Computed values

We ran PBE+D3(BJ) on Bi2O2Se in I4/mmm (-1.5% uniaxial strain along [001]) and found that its calculated band gap is 0.29 eV. We ran PBE0@PBE on trigonal AlGaN2 in P3m1 (-0.5% uniaxial strain along [1-100]) and found that its calculated smallest direct gap is 4.632 eV. When rhombohedral In3AlAs3P in R3m is calculated with SCAN, the calculated smallest direct gap is 0.548 eV. We ran GGA-PBE on Pb5Sn5S6Te4 in Cm (-1.2% biaxial strain in the (100) plane) and found that its volume is 29.8 Å³ per atom. When monoclinic Ni4B3 in C2/c is calculated with DFT-LDA, the lattice constant a is 6.261 Å, the lattice constant b is 4.788 Å, the lattice constant c is 7.710 Å, the density is 7.846 g/cm³, the mean distance to the nearest neighbour is 1.954 Å and the β of the conventional cell is 101.9 °. As measured, it has a = 6.428, b = 4.88, c = 7.819 Å (crystal structure refinement, on the paper's own axes) and a density of 7.43 g/cm³ (monoclinic, theoretical density). When trigonal YScGaN3 in P3m1 (+1.5% biaxial strain in the (0001) plane, other dimensions held) is calculated with GGA-PBE, the hole mass (harmonic mean over directions) is 0.585 m_e, the energy relative to the unstrained cell is 7.139 meV/atom and the mean in-plane stress, positive in tension is 6.325 GPa. When rhombohedral TiVO3 in R3c (at 5 GPa) is calculated with GGA-PBEsol, the lattice constant a is 4.893 Å, the lattice constant c is 13.95 Å, the density is 5.057 g/cm³, the mean distance to the nearest neighbour is 1.957 Å and the mean distance from the V site to its 6 nearest neighbours is 1.985 Å. When InAlP2 in P-4m2 (-3% uniaxial strain along [001], other dimensions held) is calculated with GGA-PBEsol (remark: without LO-TO splitting), the top optical phonon is 434 cm⁻¹. When trigonal GaAlSb2 in P3m1 is calculated with GGA-PBE, the lowest optical phonon at the zone centre (negative if imaginary) is 43.10 cm⁻¹. When tetragonal Pb2TiSnO6 in P4mm is calculated with DFT-LDA (remark: doubtful: it includes the strain energy of another functional's geometry), the energy of formation is -2.10 eV per atom. We ran GGA-PBEsol on ferroelectric LiTaO3 (-1.5% biaxial strain in the (0001) plane) and found that its lattice constant a is 5.067 Å, its lattice constant c is 13.91 Å, its density is 7.597 g/cm³, its mean distance to the nearest neighbour is 1.933 Å, its shortest distance from Li to its first shell of neighbours is 1.999 Å and its longest distance from Li to its first shell of neighbours is 2.256 Å. In the lab, unstrained LiTaO3 (R3c) shows a = 5.152, c = 13.778 Å (stoichiometric composition). In the lab, unstrained LiTaO3 (trigonal, R3c) shows a density of 7.45 g/cm³ (single crystal, 298 K). When Ti2N2O in Cmc21 (-2% biaxial strain in the (100) plane) is calculated with r2SCAN meta-GGA, the volume is 16.0 Å³ per atom.